Simulation summary

Task: estimate the DFT-r2SCAN result for stannite BeCu2Se4Sn (space group I-42m) (remark: without LO-TO splitting).
Answer: highest-frequency Γ mode without LO–TO splitting 493 cm^-1

Task: estimate the TM result for HfSnSe4 (space group Cm).
Answer: computed bandgap energy 0.63 eV

Task: estimate the r2SCAN+rVV10 result for In4Ga2P3As3 (space group P3m1).
Answer: effective mass of electrons 0.05 mₑ

Task: estimate the MACE-MPA-0 (machine-learned potential) result for CHf2Sn (space group R3m).
Answer: ΔHf -0.79 eV/atom

Task: estimate the SevenNet-l3i5 (machine-learned potential) result for AgTlSnCl6 (space group P312).
Answer: atomic volume 31.7 Å^3/atom

Q: What does DFT-r2SCAN give for Ba2Er2O5 (space group C2/m) (+1.5% biaxial strain in the (010) plane)?
A: The net magnetic moment μ is 0.67 μB/atom.

As measured, Ga0.2In0.8N (alloy, P63mc) has a band gap of 0.98 eV (film, 10 K, photoluminescence).
Q: What does DFT-r2SCAN give for GaIn4N5 (space group R-3m)?
A: The computed bandgap energy is 0.68 eV.

Task: estimate the GLLB-SC result for Ba3CaSe4 (space group Cmmm) (using the Ba3CaTe4 cell parameters).
Answer: computed bandgap energy 4.54 eV